Simulation summary

cubic Cu3O12Rh4Y [Im-3]; DFT (r2SCAN); G-modulus: 83.8 GPa; modulus of elasticity in tension: 225 GPa; Poisson ratio (ν): 0.34; theoretical density: 7.23 g/cc; incompressibility K: 239 GPa; elastic anisotropy (universal index): 0.47
Ba3Co3(TeO6)(PO4)2 [P321]; r2SCAN+U; G-modulus: 31.8 GPa; modulus of elasticity in tension: 84.7 GPa; Poisson ratio (ν): 0.33; theoretical density: 5.00 g/cc; incompressibility K: 81.8 GPa; elastic anisotropy (universal index): 0.49
tetragonal Co2MnNZn [P4/mmm]; DFT (r2SCAN); G-modulus: 87.5 GPa; modulus of elasticity in tension: 225 GPa; Poisson ratio (ν): 0.29; theoretical density: 7.68 g/cc; incompressibility K: 178 GPa; elastic anisotropy (universal index): 0.58
orthorhombic MoNi2 [Cmcm]; DFT (r2SCAN); G-modulus: 90.6 GPa; modulus of elasticity in tension: 243 GPa; Poisson ratio (ν): 0.34; theoretical density: 9.83 g/cc; incompressibility K: 258 GPa; elastic anisotropy (universal index): 0.78
tetragonal Mg8SrZn4 [I4/mmm]; DFT (r2SCAN); G-modulus: 31.8 GPa; modulus of elasticity in tension: 77.4 GPa; Poisson ratio (ν): 0.22; theoretical density: 3.35 g/cc; incompressibility K: 45.9 GPa; elastic anisotropy (universal index): 0.17
chromium aluminium carbide MAX phase; DFT (r2SCAN); G-modulus: 134 GPa; modulus of elasticity in tension: 317 GPa; Poisson ratio (ν): 0.18; theoretical density: 5.27 g/cc; incompressibility K: 167 GPa; elastic anisotropy (universal index): 0.01; vs measured: shear modulus = 116 GPa (211 MAX phase), Young's modulus = 288 GPa, Poisson's ratio = 0.2, density = 5.1 g/cm³, bulk modulus = 138 GPa (sound velocities)
tetragonal BeCdGe2P4 [I-4]; DFT (r2SCAN); G-modulus: 51.3 GPa; modulus of elasticity in tension: 127 GPa; Poisson ratio (ν): 0.24; theoretical density: 4.08 g/cc; incompressibility K: 81.5 GPa; elastic anisotropy (universal index): 0.40
monoclinic Ga10GeO20Pb3 [C2/m]; DFT (r2SCAN); G-modulus: 49.8 GPa; modulus of elasticity in tension: 130 GPa; Poisson ratio (ν): 0.31; theoretical density: 6.42 g/cc; incompressibility K: 111 GPa; elastic anisotropy (universal index): 0.35
orthorhombic Ag3S4V [Pmn21]; DFT (r2SCAN); G-modulus: 10.6 GPa; modulus of elasticity in tension: 30.0 GPa; Poisson ratio (ν): 0.41; theoretical density: 4.73 g/cc; incompressibility K: 55.6 GPa; elastic anisotropy (universal index): 0.36
Ca4Mg3H14 [P-62m]; DFT (r2SCAN); G-modulus: 35.0 GPa; modulus of elasticity in tension: 85.1 GPa; Poisson ratio (ν): 0.22; theoretical density: 1.79 g/cc; incompressibility K: 50.1 GPa; elastic anisotropy (universal index): 0.11
V4FeRu5 [P4/mmm]; DFT (r2SCAN); G-modulus: 103 GPa; modulus of elasticity in tension: 270 GPa; Poisson ratio (ν): 0.32; theoretical density: 9.50 g/cc; incompressibility K: 247 GPa; elastic anisotropy (universal index): 0.03
Tl3VO4 [Imm2]; DFT (r2SCAN); G-modulus: 11.2 GPa; modulus of elasticity in tension: 29.6 GPa; Poisson ratio (ν): 0.32; theoretical density: 7.68 g/cc; incompressibility K: 25.7 GPa; elastic anisotropy (universal index): 0.55